crystal  space group  functional  mean atomic volume [Å^3/atom]  experimental value
SnGeSi₂O₈  Cmmm  PBE+D3  9.6  -
t-ZrO₂  -  MACE-MPA-0+D3(BJ) (machine-learned potential)  11.5  volume 11.13 Å³/atom (diffraction)
MnCoNi6  P4/mmm  PBE  11.2  -
WPtS₂Se₂  Imm2  PBEsol  20.8  -